Ti$_3$Ir in Fm$\bar{3}$m
functional: MACE-MPA-0 (machine-learned potential)
remark: without LO-TO splitting
maximum zone-center phonon frequency (no LO-TO splitting): 217 cm^-1

Cu3AgIn in Cm
functional: r2SCAN meta-GGA
remark: without LO-TO splitting
maximum zone-center phonon frequency (no LO-TO splitting): 196 cm^-1

MgCdHg$_2$Te$_4$ in P$\bar{4}$2m
functional: SCAN+rVV10
electron band mass: 0.04 m0

TaNi$_2$Si$_3$ in P$\bar{4}$m2
functional: r2SCAN meta-GGA
lowest zone-center optical phonon frequency (negative if imaginary): 146.5 cm^-1

Pb$_3$ZnS$_3$Te in R3m
functional: PBEsol+U
harmonic average of the effective mass of holes over crystal directions: 0.390 m0

InSbS$_2$Se in P2$_1$/m
functional: SCAN+rVV10
average volume per atom: 26.3 Å³/atom

Be$_4$Mg$_3$Se$_2$Te$_5$ in R3m
functional: r2SCAN meta-GGA
harmonic average of the effective mass of holes over crystal directions: 0.498 m0

orthorhombic LaTaO$_4$
functional: HSE06 hybrid DFT
average volume per atom: 13.7 Å³/atom
experimental value: volume 13.70 Å³/atom (diffraction)

AgGa$_3$As$_2$Se$_2$ in P$\bar{4}$m2
functional: HSE06 hybrid DFT
computed E$_g$ (direct): 0.908 eV

Hf$_6$NiSb$_2$ in P$\bar{6}$2m, on the lattice of Hf6NiGa2
functional: r2SCAN meta-GGA
computed band gap: 0.00 eV

InGaSSe in Cm, -2.25% biaxial strain in the (001) plane
functional: HSE06+D3(BJ)
computed band gap: 2.17 eV

chalcopyrite CuGaTe$_2$ in I$\bar{4}$2d
functional: r2SCAN meta-GGA
computed band gap: 0.72 eV
experimental value: band gap 1.24 eV (at about 300 K)

AlGaS$_3$ in Cc
functional: PET-OMat-S+D3(BJ) (machine-learned potential)
average volume per atom: 21.1 Å³/atom

In$_3$Ga in Pm$\bar{3}$m
functional: r2SCAN meta-GGA
remark: doubtful: the k-mesh, or the interpolation on it, may be too coarse
DOS within ~0.2 eV of E$_F$: 0.520 states/eV per atom
average Fermi velocity: 11.59 10⁵ m/s

Fr$_2$CuAgO$_4$ in Amm2
functional: mTASK
remark: doubtful
harmonic average of the effective mass of holes over crystal directions: 2.318 m0

HgZn$_3$Se$_4$ in P$\bar{4}$3m
functional: PET-OMat-S (machine-learned potential)
remark: without LO-TO splitting
maximum zone-center phonon frequency (no LO-TO splitting): 194 cm^-1

CoPdNi$_4$ in P3m1
functional: r2SCAN meta-GGA
lowest zone-center optical phonon frequency (negative if imaginary): 62.91 cm^-1

Cu2MnSiSe4 in I-42m, -0.8% biaxial strain in the (001) plane
functional: r²SCAN+rVV10
largest on-site spin moment: 4.389 μ_B
strain energy per atom: 0.707 meV per atom
average in-plane normal stress (+ tensile, − compressive): -0.659 GPa

Cu$_2$Te$_2$S in C2/m
functional: DFT (PBEsol)
lowest zone-center optical phonon frequency (negative if imaginary): 36.77 cm^-1

CsRbHfCl6 in F-43m
functional: DFT (PBEsol)
Voigt–Reuss–Hill shear modulus: 6.28 GPa
polycrystalline Young's modulus (Hill): 15.95 GPa
maximum zone-centre vibrational frequency of the computational cell: 325.3 cm^-1
enthalpy of mixing ΔH$_{mix}$ from the R$\bar{3}$ end members Rb$_2$HfCl$_6$ and Cs$_2$HfCl$_6$: 1.517 meV per atom
isotropic Poisson ratio (VRH): 0.271
polycrystalline P-wave velocity: 2.299 km/s

Ra$_2$LaSbO$_6$ in R$\bar{3}$, on the lattice of Ra2LaBiO6
functional: B1WC
computed band gap: 4.80 eV

GaGe in P4/nmm
functional: DFT (PBEsol)
remark: doubtful
average Fermi velocity: 11.13 10⁵ m/s

InGa$_3$Sb$_2$As$_2$ in Amm2
functional: DFT (PBEsol)
Voigt–Reuss–Hill shear modulus: 30.56 GPa
polycrystalline Young's modulus (Hill): 77.42 GPa
isotropic Poisson ratio (VRH): 0.267
empirically estimated Vickers hardness: 4.615 GPa
polycrystalline P-wave velocity: 4.170 km/s
v$_t$ (polycrystal): 2.353 km/s

SnPtTe4 in Imma
functional: DFT (PBEsol)
incompressibility: 24 GPa